First-principles data

compound	symmetry	system	method	calculated bandgap [eV]	measured
Cl1 Li3 S3 Te1	R3m	-	HSE06	3.42	-
Cu1 I6 K1 Ti1	R3	-	HSE06	1.57	-
K1 Li1 Te1	P4/nmm	-	HSE06	3.28	-
Li1 Na1 O1	P4/nmm	-	r²SCAN+rVV10	4.24	-
beta-BiF3	-	-	r2SCAN	5.32	-
Cs1 Hg1 La1 S3	Cmcm	-	HSE06	2.96	-
Fe5 Li4 O24 P6	P1	-	r²SCAN+U	1.71	-
Cs1 Sb1 Sn1	P63mc	-	HSEsol	0.55	-
Cs3Cu3Sb2	R-3m	-	HSEsol	1.88	-
Ge1 Hf1 Te4	Cmc21	start: r²SCAN	GW (G₀W₀@r²SCAN)	0.85	optical gap = 0.6 eV (assuming an indirect gap, at room temperature, from a Tauc plot of absorption)
C4 I1 La3 N8	P21/m	-	r²SCAN+rVV10	2.39	-
KCr(C2O4)2·2H2O	C2/m	-	r²SCAN+U+rVV10	3.63	-
Ag1 K1 Te1	P63/mmc	-	HSEsol	1.29	-
Ge1 Hg1 Li2 Se4	Pc	-	DD-r²SCANH with spin-orbit coupling	2.72	Ge1 Hg1 Li2 Se4 (orthorhombic, Pmn21): band gap = 2.27 eV
Ir1 P1 Se1	R3	-	r2SCAN	1.63	-
Br1 I1 Th1	R3m	-	HSE06	0.49	-